Simulation summary

Calculations on anticotunnite Li₂O (biaxially strained by +2.4% in the (001) plane, cell otherwise fixed) with PBE0 yield a calculated energy gap of 7.82 eV. When unstrained Li2O (Fm-3m) is measured, the band gap is 8.0 eV.
With GW (G₀W₀@HSE06), we obtain for Pb₄S₃Se₂Sr (Immm, No. 71) a calculated energy gap of 1.49 eV.